First-principles data

Task: estimate the DFT (PBE) result for CuBiO2 [P3m1] (at 8 GPa).
Answer: average volume per atom 15.3 Å3/atom

Task: estimate the PET-OMAD-S (machine-learned potential) result for Ta₂WN₃ [P6̄] (uniaxial [0001] strain of -1.5%).
Answer: average volume per atom 10.9 Å3/atom

Task: estimate the DFT (PBEsol) result for GaBPAs [R3m].
Answer: average volume per atom 16.8 Å3/atom

Task: estimate the SevenNet-l3i5 (machine-learned potential) result for BaSnZr2O6 [Pmm2].
Answer: average volume per atom 15.4 Å3/atom

Q: What does PET-OMat-S+D3(BJ) (machine-learned potential) give for trigonal Te [P3₁21]?
A: The average volume per atom is 32.7 Å3/atom.
In the lab, it shows a volume of 34.00 Å³/atom (diffraction).

Task: estimate the DFT (PBEsol) result for BaBrI [F4̄3m].
Answer: average volume per atom 41.7 Å3/atom

Q: What does PET-OMAD-S (machine-learned potential) give for Pb₂SiSe₄ [P2₁/c]?
A: The average volume per atom is 27.7 Å3/atom.
Experimentally, it has a volume of 27.97 Å³/atom (diffraction).

Q: What does PET-OMAD-S (machine-learned potential) give for ordered Cs₀.₅K₀.₅Br₀.₅I₀.₅ [P4mm] (+2% biaxial strain parallel to (100))?
A: The average volume per atom is 47.2 Å3/atom.

Task: estimate the DFT (PBE) result for ordered SnS₀.₂Se₀.₄Te₀.₄ [Imm2] (+2% biaxial strain parallel to (100)).
Answer: average volume per atom 31.1 Å3/atom

Q: What does DFT (PBE) give for ordered SnSi₁.₅Ge₁.₅C [R3m] (+2.4% biaxial strain parallel to (0001))?
A: The average volume per atom is 20.8 Å3/atom.

Q: What does DFT (PBEsol) give for ZB InP?
A: The average volume per atom is 25.3 Å3/atom.
Experiment gives it a volume of 25.27 Å³/atom (diffraction).

Task: estimate the Tersoff (force field) result for ordered Si₀.₅Ge₀.₅ [P6̄m2].
Answer: average volume per atom 21.3 Å3/atom

Q: What does DFT (PBE) give for Au₂In₃Sb [R3m] (-1% biaxial strain parallel to (0001))?
A: The average volume per atom is 25.3 Å3/atom.

Q: What does MACE-MPA-0+D3(BJ) (machine-learned potential) give for ordered PbHf₀.₅Ti₀.₅O₃ [P4mm] (uniaxial [001] strain of -1%)?
A: The average volume per atom is 13.5 Å3/atom.

Task: estimate the PET-OMat-S (machine-learned potential) result for Mn₆Pt₅Ni [Pmmm].
Answer: average volume per atom 14.6 Å3/atom

Task: estimate the DFT (PBE) result for PdIn [P3m1].
Answer: average volume per atom 20.0 Å3/atom

Task: estimate the MACE-MPA-0 (machine-learned potential) result for ordered Ga₁.₅Al₀.₅BN₃ [Cm] (at 5 GPa).
Answer: average volume per atom 9.3 Å3/atom

Q: What does DFT (PBEsol) give for Ti₄NbN₅ [R3̄m]?
A: The average volume per atom is 9.5 Å3/atom.

Task: estimate the r2SCAN meta-GGA result for alpha-quartz SiO₂.
Answer: average volume per atom 12.6 Å3/atom
In the lab, SiO2 (P3121) shows a volume of 12.62 Å³/atom (diffraction).

Q: What does DFT-LDA give for ordered NiGe₀.₂₅Si₀.₇₅ [Pm] (-1.2% biaxial strain parallel to (001))?
A: The average volume per atom is 11.6 Å3/atom.

Q: What does DFT (PBE) give for B1 TaC (uniaxial [111] strain of -0.75%)?
A: The average volume per atom is 11.0 Å3/atom.
In experiments on unstrained TaC (Fm-3m), the volume is 11.04 Å³/atom (diffraction).

Q: What does DFT (PBEsol) give for ScAg₄ [I4/m]?
A: The average volume per atom is 17.2 Å3/atom.
Experiment gives it a volume of 17.58 Å³/atom (diffraction).

Task: estimate the r2SCAN meta-GGA result for GeCSi₆ [R3].
Answer: average volume per atom 16.1 Å3/atom

Task: estimate the PET-MAD-S 1.6 (machine-learned potential) result for ZrTi₂N₃ [I4/mmm] (+1% biaxial strain parallel to (001)).
Answer: average volume per atom 10.7 Å3/atom